Simulation summary

## Al2VO5 (Cmcm), (110) surface
r2SCAN results
γ_surf: 1.1 J/m2

## rhombohedral CeFe₃(BO₃)₄ (R32)
r2SCAN+U results
frequency of the highest optical mode at q = 0 neglecting LO–TO splitting: 1301 cm-1
strength of the most intense infrared absorption line normalised to the summed strength of all lines: 28 %
IIR of the most intense line: 6443 km/mol per formula unit
total IR intensity per unit volume: 112.07 km/mol per Å³
wavenumber of the most intense infrared absorption band: 1193 cm-1

## orthorhombic MnScGaS₄ (Pnma)
r2SCAN results
E_f: -1.4 eV per atom

## NiIrSi (F-43m), (110) surface, no spin
r2SCAN results
electron work function: 5.0 eV

## cubic Hf₄BN₃ (Pm3̄m)
the bands' velocities (r2SCAN, with PBEsol's spin-orbit correction) results
r2SCAN plasma energy including any spin-orbit correction: 5.65 eV

## tetragonal Nb₃B₂ (P4/mbm)
r2SCAN, harmonic results
lowest Γ-point optical phonon frequency (r2SCAN, negative if imaginary): 193 cm-1
ω_max(Γ) (r2SCAN, no LO-TO splitting): 648 cm-1
min. cell-doubling phonon freq. (r2SCAN, imaginary as negative): 115 cm-1
softest unstable phonon frequency calculated with the r2SCAN functional (negative, or 0 if there is none): 0 cm-1
maximum phonon wavenumber at the r2SCAN level: 648 cm-1
mean phonon wavenumber at the r²SCAN level: 345 cm-1

## cubic Tm₃InN (Pm3̄m)
r2SCAN+rVV10 results
minimum plasma energy over polarizations: 3.38 eV
principal plasma energy ratio ħω_p,mid/ħω_p,max: 1
solar absorptance of a flat surface: 52 %
visible light transmittance of a film 200 nm thick: 0.00 %
−ε1/ε2 at 555 nm: 0.00
R at 555 nm: 52 %

## TlNb6Te3S5 (P-6)
r2SCAN+rVV10 results
E_f: -1.0 eV per atom

## monoclinic Tl₄As₂S₅ (Cm), wavelength: 2090
at 2090 nm, r2SCAN carried to HSE06's gap by Miller's rule results
maximum phase-matched d_eff at 2090 nm: 14.22 pm/V
phase-matched second-harmonic figure of merit d_eff²/n³ at a fundamental wavelength of 2090 nm: 9.14 pm²/V²
powder d_eff (λ = 2090 nm): 19.81 pm/V
largest nonlinear optical coefficient d at 2090 nm with all waves polarised in the same direction: 29.70 pm/V

## pyrochlore Mn₂In₂O₇
r2SCAN+rVV10 results
density ρ: 6.58 g/cm^3
energy relative to the most stable decomposition products: -21 meV atom⁻¹
E_coh per atom: 4.95 eV per atom

## tetragonal Li₂CdTiO₄ (I4̄2m)
HSE06 with spin-orbit coupling where it matters, averaged at 300 K, over all directions results
direction-averaged hole mass from HSE06: 2.32 m_e

## monoclinic Ca₂InRuO₆ (C2/m)
r2SCAN results
B0: 165 GPa

## AgZnGaTe3 (Cm)
strained cells' levels (r2SCAN, without spin-orbit coupling) results
hole deformation potential: 2.4 eV

## BeZnSn2As4 (I-4), (121) surface
r2SCAN+rVV10 results
γ_surf: 0.9 J/m2

## monoclinic Sr₂Mg(BO₃)₂ (C2/m)
HSE06 results
theoretical band gap: 6.6 eV
experimental value: optical gap 7.21 eV (single crystal, UV cut-off edge in transmission)

## monoclinic ordered TiGe₀.₅Si₀.₅ (P2₁/m)
anisotropic Eliashberg theory in r2SCAN results
anisotropic Eliashberg Tc (r2SCAN, with any spin-orbit correction): 0.0 K

## orthorhombic aluminium tetraoxycarbide (Al₄CO₄) (Cmc2₁), temperature: 300, grain: 2000
Boltzmann equation in the hybrid HSE06 results
HSE06-BTE ⟨κl⟩ at 300 K: 48.54 W/m-K
lowest directional lattice thermal conductivity at 300 K from the Boltzmann transport equation with HSE06: 37.91 W/m-K
ratio of κL along the most conductive direction to that along the least conductive at 300 K (Boltzmann transport, HSE06): 1.60
average phonon linewidth as a percentage of frequency at 300 K from a BTE calculation at the HSE06 level: 0.39 %
proportion of lattice thermal conductivity due to interband phonon tunnelling at 300 K (Boltzmann transport, HSE06): 0.50 %
direction-averaged κL for 2000 nm grains at 300 K from the HSE06 phonon BTE: 41.21 W/m-K

## monoclinic Sr₂Ge₃O₈ (C2/m)
r2SCAN results
density ρ: 5.27 g/cm^3
energy relative to the most stable decomposition products: 51 meV atom⁻¹
E_coh per atom: 5.23 eV per atom

## orthorhombic HgSiN₂ (Pna2₁)
AMSET without the carriers' screening of phonons (r2SCAN's bands fitted to HSE06's, with spin-orbit coupling) results
Fröhlich scattering fraction for electrons in the impurity-free crystal at 900 K: 99 %
ratio of the maximum n-type power factor along the best axis to the worst-axis power factor at the same carrier concentration (AMSET, 900 K): 1.7
maximum n-type power factor along the best axis at 900 K (AMSET): 4.7 μW/(cm K²)
n-type electrical conductivity from AMSET at a carrier density of 10¹⁹ cm⁻³ and T = 900 K: 26 S/cm
electron mobility at n = 10¹⁹ cm⁻³ and 900 K (AMSET): 16 cm2/V·s

## Ag3VO4 (C2/c)
strained cells' stresses (r2SCAN) results
P-wave modulus (AMSET input): 89 GPa

## Ta2As4O11 (P-1)
G₀W₀@r2SCAN (with r2SCAN's spin-orbit coupling added) results
theoretical spin-orbit-corrected G0W0 minimum direct gap: 5.17 eV
theoretical Eg,dir − Eg (G0W0+SOC): 0.00 eV

## SrPbGeO4 (P212121), wavelength: 589
HSE06 with independent particles, at long wavelengths results
long-wavelength refractive index (HSE06-IPA): 1.92
long-wavelength birefringence in the independent-particle approximation with HSE06 bands: 0.008

## Li2Pd2Ge (Immm), no spin
r2SCAN results
E_f: -0.4 eV per atom

## orthorhombic lithium iron orthosilicate (Li₂FeSiO₄) (Pmn2₁)
r2SCAN+U, with HSE06's ε∞ results
largest g33 over all crystal orientations: 134.1 mV m/N
max. k_t²: 11.3 %
highest piezoelectric coupling k² for thickness-shear vibration: 12.7 %
max. harvester FoM e31,f²/ε: 15.5 GPa

## monoclinic Ba₃Ti₃O₈ (C2/m)
r2SCAN results
photon-energy span of the hyperbolic band: 0.23 eV
C* value in CIELAB colour space: 8
L* value: 48
red–green coordinate a*: -5
b*: 7
minimum plasma energy over polarizations: 1.31 eV

## La2AlTe (Cmcm)
r2SCAN results
remark: the magnetic order is undecided
max. atomic moment: 0.06 μB
saturation magnetisation μ_0M_s: 0.02 T
absolute value of the spin polarization at EF: 10 %

## kyawthuite (bismuth antimonate), temperature: 300, mass of: Bi, mass: 45.0
Boltzmann equation in r2SCAN, with Bi's mass set to 45 results
Tr(κph)/3 at T = 300 K from the phonon Boltzmann equation at the r2SCAN level, with one atomic species assigned a different mass: 9.50 W/m-K
r2SCAN Boltzmann-transport lattice thermal conductivity κl along the best-conducting direction at 300 K after mass substitution on one element: 12.75 W/m-K
lattice thermal conductivity along the least conductive direction at 300 K (BTE, r2SCAN, one element's atomic mass modified): 6.47 W/m-K
κ_lat anisotropy ratio (max/min) at 300 K from the r2SCAN phonon BTE with mass substitution on a single element: 1.97
orientationally averaged lattice thermal conductivity κl at 300 K with monoisotopic elements and mass substitution on one species (Peierls–Boltzmann equation, r2SCAN): 9.52 W/m-K
mean phonon Γ/ω at 300 K (r2SCAN BTE, atomic mass of one species altered): 1.56 %

## tetragonal AgCuZnSnTe₄ (110) surface (I4̄)
r2SCAN+rVV10 results
γ_surf: 0.5 J/m2

## PbGe(BO3)2 (R-3), (01-18) surface
r2SCAN results
γ_surf: 0.8 J/m2

## orthorhombic V₅P₂N (Pbam)
r2SCAN results
phonon-limited resistivity at 300 K along the most conductive direction (r2SCAN, with any spin-orbit correction): 88.89 μΩ-cm

## tetragonal Sr₄BiNTe (P4/nmm), temperature: 600, bands: hse06, carriers: holes, doping: 19
phonons at Γ and the response to a field (r2SCAN+rVV10) results
zero-frequency dielectric constant ε(0) given to AMSET: 16.6
effective PO phonon energy ħω_PO: 23 meV

## MgBeSe2 (Pna21), carriers: electrons
PBEsol, with HSE06's band energies results
mobility of electrons along the most favourable axis, calculated with full matrix elements: 420 cm2/V·s
n-type weighted mobility μn(md*/m0)^(3/2): 42 cm2/V·s
electron transport lifetime τtr: 54 fs
magnitude of the Seebeck coefficient at an electron concentration of 10¹⁸ cm⁻³ in that model: 250 μV K⁻¹
acoustic phonon contribution to electron resistivity (to the nearest 5%): 10 %
electron density-of-states effective mass (HSE06): 0.22 m_e